DFT results

SevenNet-0 (machine-learned potential) predicts that Sb2POI (P4/nmm) (remark: without LO-TO splitting) has a highest-frequency Γ mode without LO–TO splitting of 399 1/cm. PBE+U gives Gd6Cu7Zn16 (I-42m) a net magnetic moment μ of 0.00 μB per atom. LDA predicts that sodium hydroxide (Pbcm) (-0.75% (010) biaxial strain) (remark: doubtful: it relaxed to a cell whose proportions differ from the given one's by over 8%) has a volume per atom of 8.6 Å^3/atom. Experiment gives unstrained NaOH (P21/m) a volume of 10.98 Å³/atom (diffraction). optB88-vdW gives Sn2NiCu2Ag3 (Amm2) (-0.75% (010) biaxial strain) a mean density of states in a window of roughly ±0.2 eV centred on E_F of 0.425 states/eV per atom, an energy difference ΔE with respect to the unstrained lattice of 0.627 meV per atom and a half-trace of the in-plane stress tensor (compression negative) of -0.833 GPa. r2SCAN gives V2NbTaO10 (Pm) (remark: doubtful: it includes the strain energy of another functional's geometry) a formation energy per atom of -2.65 eV per atom. vdW-DF-cx predicts that ZnSiPAs (R3m) (-3% biaxial strain in the (0001) plane) has a volume per atom of 19.9 Å^3/atom. SCAN gives Sn4Cu2AuCo (P2/m) (-2% (001) biaxial strain) a mean density of states in a window of roughly ±0.2 eV centred on E_F of 0.445 states/eV per atom. PBE predicts that HgZr2N2 (P4mm) has a volume per atom of 19.9 Å^3/atom. GFN1-xTB (tight binding) predicts that a free-standing 2D crystal of niobium diselenide (+1.5% in-plane uniaxial strain perpendicular to the shortest lattice vector) has a mean density of states in a window of roughly ±0.2 eV centred on E_F of 1.160 states/eV per atom, an energy difference ΔE with respect to the unstrained lattice of -21.25 meV per atom and a 2D uniaxial stress σ (positive in tension) of -1.099 N/m. AM05 gives CaH12O6I2 (P321) an electron band mass of 0.38 mₑ. PBEsol gives Bi3In2Ag2Au3 (C2/m) (+4.5% [100]/[010] shear strain) a nearest-neighbor distance averaged over all atoms of 2.818 Å, a minimum first-shell distance around Au of 2.741 Å and a maximum distance from Au to its first-shell neighbors of 3.191 Å. PBEsol gives SnHgMn2 (Pmmm) (+4.5% (100) biaxial strain) a mean density of states in a window of roughly ±0.4 eV centred on E_F of 0.713 states/eV per atom and a highest spin moment of any atom of 3.541 Bohr magnetons. LDA (VWN) predicts that WS2 (P63/mmc) (at 3 GPa) has a calculated bandgap of 0.62 eV. In experiments on WS2 (2H, P63/mmc) at ambient pressure, the band gap is 1.35 eV. LDA predicts that ReSnO5 (Amm2) (remark: doubtful) has a formation energy per atom of -1.78 eV per atom. MACE-MPA-0 (machine-learned potential) gives BiLa3O4Cl4 (I4mm) (remark: without LO-TO splitting) a highest-frequency Γ mode without LO–TO splitting of 496 1/cm. WC predicts that a free-standing 2D crystal of SnGeS2Se2 (+2% uniaxial strain along the shortest lattice vector) has a calculated bandgap of 0.27 eV. PET-OMat-S (machine-learned potential) predicts that SmSbTe (P4/nmm) (+0.75% shear strain between [110] and [001]) has an energy difference ΔE with respect to the unstrained lattice of 0.142 meV per atom and a shear stress component of 0.214 GPa. r2SCAN gives Rb2AgInCl6 double perovskite (Fm-3m) (-1.5% biaxial strain in the (001) plane) an electron band mass of 0.30 mₑ. PBEsol gives InScY2N4 (Cm) (remark: without LO-TO splitting) a highest-frequency Γ mode without LO–TO splitting of 586 1/cm. PBE+D3(BJ) predicts that HfSSe (P3m1) has a theoretical density of 7.007 g/cm³, a nearest-neighbor distance averaged over all atoms of 2.579 Å, a lattice parameter a of 3.656 Å, a c lattice constant of 5.927 Å and a Hf-site bond length averaged over the 6 nearest neighbours of 2.601 Å. PBEsol predicts that strontium copper tellurate (I4/m) (+0.8% (001) biaxial strain) has a highest spin moment of any atom of 0.596 Bohr magnetons, an energy difference ΔE with respect to the unstrained lattice of 0.861 meV per atom and a half-trace of the in-plane stress tensor (compression negative) of 1.443 GPa. In the lab, unstrained Sr2CuTeO6 (tetragonal double perovskite, I4/m) shows an ordered moment of 0.69 μB (powder, for Cu, 1.5 K, neutron diffraction). PBEsol predicts that Fe3Pt2Mn (P4/mmm) has a calculated bandgap of 0.00 eV. PBEsol predicts that ordered Cd0.75Hg0.25S (Cmmm) has a formation energy per atom of -0.41 eV per atom. PBE gives SnGeSeTe (R3m) (+3.38% [0001]/[1-100] shear strain) a nearest-neighbor distance averaged over all atoms of 2.858 Å, a minimum first-shell distance around Te of 2.858 Å and a maximum distance from Te to its first-shell neighbors of 2.903 Å. PBE predicts that rock-salt scandium arsenide has a theoretical density of 4.831 g/cm³, a nearest-neighbor distance averaged over all atoms of 2.741 Å, a lattice parameter a of 5.483 Å and an As-site bond length averaged over the 6 nearest neighbours of 2.741 Å. Experiment gives it a = 5.46 Å (NaCl type). HSE06 predicts that a free-standing 2D crystal of NbOBrI has a calculated bandgap of 1.96 eV. PBE gives gallium phosphide (R-3m) ((10-10) plane strained biaxially by -2.4%, remaining dimensions unchanged) (remark: without LO-TO splitting) a highest-frequency Γ mode without LO–TO splitting of 475 1/cm. In experiments on unstrained GaP (zinc blende, F-43m), the highest zone-centre phonon is 367 cm⁻¹ (Raman spectroscopy). SCAN predicts that ordered Hf0.75Ti0.25N (Pm-3m) has a mean density of states in a window of roughly ±0.2 eV centred on E_F of 0.372 states/eV per atom. RPBE gives PtCo (Pm-3m) (remark: without LO-TO splitting) a highest-frequency Γ mode without LO–TO splitting of 189 1/cm. HSE06@PBE gives wurtzite gallium nitride (P63mc) a calculated bandgap of 3.21 eV. Experiment gives GaN (P63mc) a band gap of 3.4 eV (wurtzite, at Γ). r2SCAN gives HfSnO2S (P4/mmm) (at a pressure of 6 GPa) a volume per atom of 16.4 Å^3/atom. PBEsol predicts that Sm-123 (samarium barium copper oxide) (-1.2% (001) biaxial strain) has a mean density of states in a window of roughly ±0.4 eV centred on E_F of 0.632 states/eV per atom, a spin polarization P close to the Fermi level of 56.01 % and a half-trace of the in-plane stress tensor (compression negative) of -3.890 GPa.